Computed values

## Rb2TeBr4I2 (C2/m, no. 12), on the lattice of K2TeBr4I2
optB86b-vdW results
computed direct band gap: 1.997 eV

## zirconium ruthenium silicide (Zr2RuSi2) (P4/mbm, no. 127)
rSCAN results
formation energy from the elements: -0.97 eV/atom

## SrCdSi (I-4m2)
r²SCAN+D3(BJ) results
near-Fermi-level density of states (DOS, window half-width ≈ 0.2 eV): 0.468 states/eV per atom

## Hf2TaAl (P4/mmm)
HISS results
near-Fermi-level density of states (DOS, window half-width ≈ 0.2 eV): 0.608 states/eV per atom
⟨vF⟩: 3.320 10⁵ m/s

## gallium oxide (Ga2O3) (Ia-3, no. 206)
DFT-PBEsol results
frequency of the lowest Γ-point optical mode (negative values denote imaginary frequencies): 139.3 cm^-1

## PdNiGeSi (Pmc21, no. 26)
HISS results
near-Fermi-level density of states (DOS, window half-width ≈ 0.2 eV): 0.184 states/eV per atom

## Mo3Ru2Cu (P4/mmm)
HSE12 results
computed VBM–CBM gap: 0.00 eV

## cesium beryllium bromide (CsBeBr3) (C2/m, no. 12)
DFT-r2SCAN results
atomic volume: 33.7 A^3/atom

## cesium strontium magnesium sulfide (Cs2SrMg2S4) (C2/m, no. 12), +0.8% biaxial strain in the (001) plane
DFT-HSE06 results
remark: without LO-TO splitting
highest optical phonon frequency at Γ: 386 cm^-1

## Sn2Sb2Te5 (P-3m1, no. 164)
r²SCAN+rVV10 results
frequency of the lowest Γ-point optical mode (negative values denote imaginary frequencies): 26.37 cm^-1

## pyrochlore Lu2V2O7, -1.2% uniaxial strain along [110]
DFT-HSE06 results
magnetic moment: 0.18 μB per atom
observed: Lu2V2O7 (Fd-3m): net moment = 0.176 μB/atom (at 5 K, by magnetisation measurements, on a polycrystal)

## ordered Mg0.4Zn0.6S (R3m, no. 160), +3.38% shear strain between [1-100] and [11-20]
CHGNet 0.3.0 (machine-learned potential) results
energy relative to the unstrained structure: 1.285 meV/atom
shearing stress: 0.564 GPa